Measurements on CdS (P63mc) find an electron affinity of 4.8 eV (single crystal, photoemission). HSE06@PBE gives the (10-10) facet of greenockite (CdS) (slab thickness = 10.7 Å) an electron affinity (EA) of 4.19 eV.

PBE+D3 predicts that the rhombohedral ordered GaP0.4As0.6 (11-20) surface (space group R3m, No. 160) (slab thickness = 6.0 Å) has an electron affinity (EA) of 4.63 eV.

HSE06@PBE gives the monoclinic AlBN2 (0 1 0) surface (space group Cm, No. 8) (slab thickness = 6.7 Å) an electron affinity (EA) of 2.69 eV.

revPBE+D3(BJ) gives the rhombohedral CdHgSSe (11-20) surface (space group R3m, No. 160) (slab thickness = 8.5 Å) an electron affinity (EA) of 4.50 eV.

PBE+D3(BJ) gives a two-dimensional (2D) nanosheet of monoclinic Bi2InSbTe6 (space group Pm, No. 6) (2L) (remark: doubtful) an electron affinity (EA) of 4.92 eV.

DFT-PBEsol predicts that a two-dimensional (2D) nanosheet of As2BiSbSe3Te3 (remark: doubtful) has an electron affinity (EA) of 4.69 eV.

rVV10 predicts that the (100) surface of LaCuOSe (space group P4/nmm) (8.1 Å film) has an electron affinity (EA) of 2.54 eV.

PBE+D3(BJ) gives a two-dimensional (2D) nanosheet of rhombohedral MoSTe (space group R3m, No. 160) (2L) (remark: doubtful) an electron affinity (EA) of 5.83 eV.